PBEsol predicts that ferroelectric sodium nitrite (-2.4% biaxial strain in the (100) plane) has a computed Eg (direct) of 2.630 eV. As measured, unstrained NaNO2 (Imm2) has an optical gap of 3.22 eV (77 K, optical absorption onset).

PBEsol gives InAlN2 (P3m1) a computed Eg (direct) of 0.953 eV. As measured, Al0.5In0.5N (alloy, wurtzite, P63mc) has an optical gap of 2.56 eV (film, sputtered on sapphire, degenerate n-type 10^20-10^21 cm-3, Burstein-Moss shifted).